Computed values

(101) Sc5RhIn4 surface in P4/mmm, 12.5 Å thick by MGGAC (remark: doubtful) => spin polarisation near the Fermi level 14.46 %
Mg2BN2Br, (010) surface slab, about 10 Å thick, with phosphorus in place of the outermost boron by HISS => electron affinity 2.53 eV
ordered HfSe1.75Te0.25 in P3m1, chlorine-for-selenium substitution (site 2 of 7), 4.76% Cl-doped by rev-vdW-DF2 => density of states within about 0.4 eV of the Fermi level 0.220 states/eV per atom
CaHfN2 in R-3m, (11-20) surface, 11.4 Å film by r2SCAN+D3(BJ) => electron affinity 2.18 eV
BaRh2Zn in R-3m, (11-20) surface, 8.8 Å film by HSEsol (remark: doubtful: it includes the strain energy of another functional's geometry) => surface energy 1.17 J/m²
(100) In8Sn3 surface in C2/m, 5.1 Å thick by MACE-MPA-0 (machine-learned potential) => surface energy 0.35 J/m²
Ba3Zn2Ge4, (110) surface slab, thickness ≈ 8 Å, indices referred to the ordered cell by AM05 (remark: doubtful) => work function 2.56 eV
Mg3Hf2TiN6 in C2/m by PBEsol => transverse speed of sound in a polycrystal 4.468 km/s, elastic Debye temperature 667.5 K
MgScNiCu in F-43m, neutral antisite nickel on the magnesium sublattice, 32-atom host supercell, chemical potentials taken from the elemental phases by PBEsol => formation energy 0.45 eV
MgZr3 in P4/mmm, neutral Zr vacancy (next to 4 Mg and 8 Zr), 36-atom cell by rSCAN => density of states within about 0.4 eV of the Fermi level 0.947 states/eV per atom
GdInO3 in P63cm, Zn substituting for In, 1 in 6 by HSE06 => calculated widest gap near the Fermi level 2.615 eV, calculated gap between filled and empty levels 0.771 eV, net spin moment of the cell 41 μB, largest spin moment on one atom 6.844 μB
Hf2NbMo3 in R-3m, zirconium-for-hafnium substitution, 1-in-8 replacement by TM (remark: doubtful: it includes the strain energy of another functional's geometry) => substitution energy 0.07 eV
Ti3ZnAl2 in P4/mmm by r2SCAN+rVV10 => density of states within about 0.4 eV of the Fermi level 0.839 states/eV per atom
(110) In2NAs surface in Pmc21, 6.7 Å thick by HSE06 => electron affinity 4.13 eV
IrCo2Ni2Al5 in P4mm, neutral antisite iridium on the nickel sublattice (next to 8 Al, 1 Co, 1 Ir and 4 Ni), 40-atom host supercell, chemical potentials taken from the elemental phases by r2SCAN => formation energy -0.60 eV
Zr4TaS10 in C2/m, free-standing 2D crystal, 1L by r2SCAN => work function 5.35 eV
SrPtCuAl5 in Imm2, neutral aluminum self-interstitial, 32-atom host supercell, chemical potentials taken from the elemental phases by r2SCAN+SOC (remark: doubtful: it includes the strain energy of another functional's geometry) => formation energy 2.13 eV
CaAl2Se4 in Cccm by DSH => calculated widest gap near the Fermi level 4.484 eV, calculated gap between filled and empty levels 4.484 eV
SnC2Si5 in P-42m by r2SCAN => density of states within about 0.4 eV of the Fermi level 0.344 states/eV per atom
Cr2ZrS4 in C2/m by r2SCAN => magnetic moment 0.92 μB per atom
Zr6NiSi5 in C2/m, near configuration by PET-OMat-S (machine-learned potential) => interaction energy of the pair (negative for attraction) 1.026 eV
TiV2Cr in P4/mmm by HSE06 => density of states within about 0.2 eV of the Fermi level 1.021 states/eV per atom, mean Fermi velocity 3.821 10⁵ m/s
(10-10) barium zirconate surface in R-3c, 5.1 Å thick by HSEsol => calculated band gap 4.17 eV; vs lab value: bulk BaZrO3 (Pm-3m): band gap 5.02 eV (powder, diffuse reflectance)
Ta10Nb in C2/m by PBEsol => density of states within about 0.4 eV of the Fermi level 1.312 states/eV per atom, shear modulus (Hill average) 70.97 GPa, Young's modulus (Hill average) 190.9 GPa, Poisson's ratio (Hill average) 0.345, longitudinal speed of sound in a polycrystal 4.295 km/s, transverse speed of sound in a polycrystal 2.089 km/s